How well do first-principles methods describe CaCd2Sb2 (P-3m1)?

Lattice thermal conductivity at 300 K. Measurements give 1.06 W/(m K) (thermal conductivity, 295 K, less the electrons' part, measured total less a negligible Wiedemann-Franz part). Calculations give 2.19 W/(m K) with Boltzmann equation in r²SCAN+rVV10, 1.9 W/(m K) with Boltzmann equation in r²SCAN, 3.8 W/(m K) with Slack's formula on r²SCAN+rVV10's elastic constants and 2.2 W/(m K) with r²SCAN+rVV10.

Volume. In the lab it is 28.44 Å³/atom (diffraction). Calculations give 28.15 Å³/atom with AFQMC on the volume (with the RPA's size correction and r²SCAN+rVV10's curve), 26.71 Å³/atom with LDA, 27.92 Å³/atom with PBEsol, 28.95 Å³/atom with r2SCAN, 29.51 Å³/atom with PBE, 29.01 Å³/atom with HSE06, 28.07 Å³/atom with PBE+D3(BJ), 28.92 Å³/atom with PET-MAD-S 1.6 (machine-learned potential), 30.28 Å³/atom with BEEF-vdW, 27.83 Å³/atom with PET-OMAD-S (machine-learned potential), 29.51 Å³/atom with PET-OMat-S (machine-learned potential), 29.04 Å³/atom with TPSS, 28.35 Å³/atom with vdW-DF-cx and 29.67 Å³/atom with MACE-MPA-0 (machine-learned potential).

Lattice constant c. In the lab it is 7.597 Å (diffraction). Calculations give 7.489 Å with PBEsol, 7.64 Å with PBE and 7.626 Å with r2SCAN.

Lattice constant a. In the lab it is 4.649 Å (diffraction). Calculations give 4.639 Å with PBEsol, 4.681 Å with r2SCAN and 4.723 Å with PBE.